Calculated properties

At the r2SCAN meta-GGA level, SbB2O2F5 [P-1, #2] shows a cell volume per atom of 13.5 Å³ per atom.
At the r2SCAN meta-GGA level, Sc3AlCrN5 [Cm] shows a cell volume per atom of 10.7 Å³ per atom.
At the r2SCAN meta-GGA level, the calcium hafnium arsenide Ca4HfAs4 [P2_12_12_1, #19] shows a cell volume per atom of 25.7 Å³ per atom.
At the r²SCAN+U level, Fe7O11 [C2/c] shows a cell volume per atom of 10.1 Å³ per atom.
According to r2SCAN meta-GGA, the manganese zirconium nitride MnZrN2 [P3m1, #156] has a cell volume per atom of 12.5 Å³ per atom.
At the r2SCAN meta-GGA level, K3Pd4Tl4 [I-43m] shows a cell volume per atom of 27.1 Å³ per atom.
According to r²SCAN+U, the magnesium cobalt iron oxide Mg4CoFe10O20 [C2/c, #15] has a cell volume per atom of 10.5 Å³ per atom.
At the r²SCAN+rVV10 level, Pr2Cd3Sb4 [Pc] shows a cell volume per atom of 30.7 Å³ per atom.
According to r2SCAN meta-GGA, YFeAl intermetallic [Imma, #74] has a cell volume per atom of 18.7 Å³ per atom.
At the r2SCAN meta-GGA level, Cs3LiSr6Si16 [I-42d] shows a cell volume per atom of 29.5 Å³ per atom.
At the r²SCAN+rVV10 level, Mn2GeTaSe6 [R-3m] shows a cell volume per atom of 21.9 Å³ per atom.
According to r2SCAN meta-GGA, the lanthanum yttrium molybdenum nitride LaYMo2N6 [C2/c, #15] has a cell volume per atom of 16.2 Å³ per atom.
At the r²SCAN+U level, the copper iron oxide CuFeO2 [P4_12_12, #92] shows a cell volume per atom of 12.4 Å³ per atom. In the lab, CuFeO2 (R-3m) shows a volume of 11.41 Å³/atom (diffraction).
According to r²SCAN+U, the calcium chromium oxide Ca3Cr2O7 [Cmc2_1, #36] has a cell volume per atom of 11.3 Å³ per atom.
At the r²SCAN+U level, the copper iron scandium oxide CuFeSc2O6 [P2/m, #10] shows a cell volume per atom of 11.0 Å³ per atom.
According to r²SCAN+rVV10, In4Mn3Cd2Bi2Te8 [Pmm2, #25] has a cell volume per atom of 34.7 Å³ per atom.